DFT (PBEsol) predicts that a (0 1 0)-oriented SiGe surface [Imm2] (3.9 Å film, hydrogen-capped) has a calculated E_g^dir of 1.916 eV.
GLLB-SC predicts that α-germanium selenide [Pnma] has a calculated E_g^dir of 1.490 eV. Experimentally, it has a smallest direct gap of 1.15 eV (single crystal, room-temperature absorption).
HSE06@PBE predicts that a (1 0 0)-oriented GeSiO₄ surface [P-42₁m] (8.6 Å film) has a calculated E_g^dir of 4.869 eV.
HSE06@PBE predicts that a (0 1 0)-oriented RbBSe₃ surface [P2₁/c] (18.4 Å film) has a calculated E_g^dir of 2.717 eV.
HSE06@PBE predicts that a (1 1 0)-oriented ZrPtSi surface [F-43m] (10.7 Å film) (remark: doubtful: the step to a band edge, which was taken from another method's bands, may not hold here) has a calculated E_g^dir of 0.487 eV.
DFT (PBE) predicts that scheelite zirconium germanate has a calculated E_g^dir of 3.854 eV.
PBE0@PBE gives the (0001) surface of β-Ge3N4 [P63/m] (7.7 Å film) a calculated E_g^dir of 2.799 eV.
PBE0@PBE predicts that the (110) surface of 3C-SiC [F-43m] (7.7 Å film, hydrogen-capped) has a calculated E_g^dir of 3.812 eV. When bulk SiC (3C, F-43m) is measured, the smallest direct gap is 6.0 eV (298 K).
PBE0@PBE predicts that a (10-10)-oriented hexagonal diamond silicon surface (16.7 Å film, hydrogen-capped) (remark: doubtful: differences from other cells or methods may come from unequal k-meshes, smearings or other settings) has a calculated E_g^dir of 1.950 eV. In the lab, bulk Si (Fd-3m) shows a smallest direct gap of 3.29 eV (single crystal, 300 K, low-field Schottky-barrier electroreflectance).
rVV10 predicts that InGaSe₂ [Cm] has a calculated E_g^dir of 0.927 eV.
HSE06@PBE gives a sheet of HfSSe [P21/m] (2 layers) a calculated E_g^dir of 1.680 eV.
HSE06@PBE predicts that an isolated sheet of BiSbSeTe₂ [C2/m] (3 layers) has a calculated E_g^dir of 0.527 eV.
DFT (LDA) gives AlTaO4 [C2/m] a calculated E_g^dir of 4.307 eV.
HSE06@PBE gives a (11-20)-oriented HgAs₂O₆ surface [P-31m] (7.4 Å film) a calculated E_g^dir of 3.681 eV.
DFT (PBEsol) predicts that a (0 1 0)-oriented TaVO₅ surface [P2₁/m] (5.6 Å film) has a calculated E_g^dir of 2.232 eV.
PBE0@PBE gives a (1 0 0)-oriented ferroelectric orthorhombic zirconia surface (10.6 Å film) a calculated E_g^dir of 6.383 eV. In the lab, bulk ZrO2 (monoclinic, P21/c) shows a smallest direct gap of 5.3 eV (electron energy loss spectroscopy).
DFT (r2SCAN) predicts that a (1 0 0)-oriented AlNO₄ surface [P2₁] (11.6 Å film) has a calculated E_g^dir of 2.361 eV.
DFT (PBEsol) predicts that a (1 0 0)-oriented magnesium metagermanate surface [C2/m] (16.0 Å film) has a calculated E_g^dir of 2.083 eV. As measured, bulk MgGeO3 (Pbca) has an optical gap of 5.68 eV (polycrystal, 295 K, diffuse reflectance).
vdW-DF-cx gives a (10-10)-oriented wurtzite aluminum nitride surface (8.1 Å film) a calculated E_g^dir of 2.664 eV. As measured, bulk AlN (wurtzite, P63mc) has a band gap of 6.1 eV (0 K).
rev-vdW-DF2 gives the (0 0 1) facet of altaite (lead telluride) (16.1 Å film) a calculated E_g^dir of 0.774 eV. As measured, bulk PbTe (rocksalt, Fm-3m) has a smallest direct gap of 0.32 eV (300 K, direct).
HSE06@PBE gives a (0 0 1)-oriented tin disulfide surface [Fd-3m] (10.4 Å film) a calculated E_g^dir of 1.824 eV. Experiment gives bulk SnS2 (CdI2 type, P-3m1) a smallest direct gap of 2.88 eV (single crystal, forbidden direct transitions, optical absorption).
hybrid DFT (HSE06) gives an isolated sheet of W₂S₃Se [P2/m] (1 layer) a calculated E_g^dir of 2.380 eV.
DFT (PBEsol) gives a (0001)-oriented quartz-type germanium dioxide surface (7.6 Å film) a calculated E_g^dir of 2.844 eV. When bulk GeO2 (hexagonal, quartz type, P3121) is measured, the band gap is 6.6 eV.
MS2 predicts that Sr2Ca2SiGe [Pmn21] has a calculated E_g^dir of 0.625 eV.
HSE06@PBE predicts that a (1 1 0)-oriented B3 magnesium oxide surface (8.0 Å film) has a calculated E_g^dir of 4.720 eV. Experiment gives bulk MgO (Fm-3m) a band gap of 7.77 eV.
HSEsol predicts that a (11-20)-oriented GaAlNP surface [P3m1] (5.2 Å film) has a calculated E_g^dir of 2.156 eV.
HSE06@PBE gives a (1 1 0)-oriented Ge₂N₂O surface [Imm2] (11.8 Å film) a calculated E_g^dir of 3.095 eV.
HSE06@PBE gives Ga₂AlAs₃ [P3m1] a calculated E_g^dir of 1.530 eV.
HSE06@PBE predicts that Bi₂Sb₂SeS₃Te₂ [Pm] has a calculated E_g^dir of 1.222 eV.
LDA (VWN) gives an isolated sheet of ZrSSe [P-3m1] (2 layers) a calculated E_g^dir of 1.119 eV.
DFT (r2SCAN) gives an isolated sheet of SnPbO₂ [P4/nmm] (2 layers) a calculated E_g^dir of 2.608 eV.
r2SCAN+rVV10 gives InTe [R3m] a calculated E_g^dir of 0.619 eV. In experiments on InTe (tetragonal TlSe-type, I4/mcm), the band gap is 0.4 eV (77 K, scanning tunnelling spectroscopy).